Calculated properties

AuGdSe<sub>2</sub> (P-42<sub>1</sub>m) by r2SCAN → field gradient Vzz (Au) 10.3 ×10²¹ V/m², field gradient's asymmetry (Au) 0.00
amorphous Ti0.9Lu0.1O1.95 on monolayer MoSe2 by r2SCAN (remark: a learned potential made the glass; this method failed its lab check) → insulator density 3.837 g/cm³, insulator's optical permittivity 4.429
Sc<sub>3</sub>SiN (Cmcm) by r2SCAN → field gradient Vzz (Si) 4.47 ×10²¹ V/m², field gradient's asymmetry (Si) 0.25, field gradient Vzz (N) 0.47 ×10²¹ V/m², field gradient's asymmetry (N) 0.66, quadrupole coupling size (N) 0.232 MHz, highest NQR line (N) 0.212 MHz
Hf<sub>3</sub>Ba<sub>4</sub>O<sub>10</sub> (I4/mmm), Hf-on-Ba antisite defect, site 4e, (x, y, z) = (0, 0, 0.3), μ limit with the lowest defect E<sub>form</sub> by r2SCAN with HSE06 band edges (remark: further charges may be stable) → formation energy with Fermi level in mid gap 0.41 eV
CaAl2Si2-type Cd<sub>2</sub>BaAs<sub>2</sub> by HSE06 with spin–orbit coupling → undoped Seebeck coefficient (600 K) -435 μV/K, undoped Seebeck coefficient (900 K) -294 μV/K
PtNi<sub>4</sub>Ca<sub>2</sub>Ge<sub>3</sub> (P-4m2) by r2SCAN → field gradient Vzz (Pt) -0.74 ×10²¹ V/m², field gradient's asymmetry (Pt) 0.00
Y2PtGe3 (Fmmm) by r2SCAN → field gradient Vzz (Pt) 9.09 ×10²¹ V/m², field gradient's asymmetry (Pt) 0.03
Cu<sub>2</sub>NaRb<sub>3</sub>F<sub>9</sub> (P-3m1) by r2SCAN shifted to the HSE06 gap → refractive index at 589 nm 1.31
AuCu3-type Pt<sub>3</sub>Y by PBE0 → formation energy -1.12 eV/atom; vs experiment: formation enthalpy -347.6 kJ/mol (direct synthesis calorimetry)
C2/c SnNb2O6(100) on Cmc21 Si2N2O(100) by r2SCAN+rVV10 → work of separation 1.08 J/m², interface dipole 0.41 eV
Zn<sub>2</sub>PtCa (Cmcm) by r2SCAN → field gradient Vzz (Pt) 10.9 ×10²¹ V/m², field gradient's asymmetry (Pt) 0.12
Al<sub>3</sub>Fe<sub>4</sub>Nb (P4/mmm) by r2SCAN with spin–orbit coupling → magnetic anisotropy constant -0.089 MJ/m³, magnetic anisotropy energy -0.014 meV per magnetic atom
sulvanite VCu<sub>3</sub>S<sub>4</sub> (P-43m), r2SCAN-optimized structure by G₀W₀@r2SCAN → calculated band gap 1.98 eV; vs experiment: optical gap 1.3 eV (at an unstated temperature, by infrared absorption)
K<sub>2</sub>HgPt(CN)<sub>6</sub>·2H<sub>2</sub>O (P2<sub>1</sub>/c) by r2SCAN+rVV10 → quadrupole coupling size (Hg) 897 MHz, highest NQR line (Hg) 451 MHz
NiBO<sub>3</sub> (R-3c) by r2SCAN+U (remark: elastically unstable) → elastic constant (C11) 236 GPa, elastic constant (C12) 241 GPa, elastic constant (C44) 25.2 GPa, elastic constant (C14) -54.5 GPa
Pd<sub>2</sub>Cr<sub>3</sub> (C2/m) by r2SCAN → formation energy -0.03 eV/atom
PtLa<sub>2</sub>Ge<sub>6</sub> (C2/m) by r2SCAN → field gradient Vzz (Pt) -9.09 ×10²¹ V/m², field gradient's asymmetry (Pt) 0.29
HgNa<sub>2</sub>Cs<sub>3</sub>F<sub>9</sub> (P-3m1) by r2SCAN → field gradient Vzz (Hg) 0.82 ×10²¹ V/m², field gradient's asymmetry (Hg) 0.00
ScZr2Au3 (Cmmm) by r2SCAN → Curie Weiss temperature 90 K
In<sub>4</sub>CdAs<sub>4</sub>S (R3m), S vacancy defect by HSE06 (remark: further charges may be stable) → transition level above valence band (+2/0) 0.14 eV, transition level below conduction band (+2/0) 0.33 eV
YSbTe (P4/nmm) by r2SCAN+rVV10 → energy above hull 0.0 meV/atom
Zn<sub>2</sub>YCeAs<sub>2</sub>O<sub>2</sub> (P4mm) by r2SCAN → calculated least direct gap 0.18 eV
Pt<sub>4</sub>PdMn<sub>3</sub> (Cmmm) by r2SCAN → field gradient's asymmetry (Pd) 0.26
Bi<sub>4</sub>Pd<sub>15</sub>V (P4/mmm) by r2SCAN with spin–orbit coupling → orbital moments (spins along c, V) 0.019 μB, orbital moments (spins along [110], V) 0.040 μB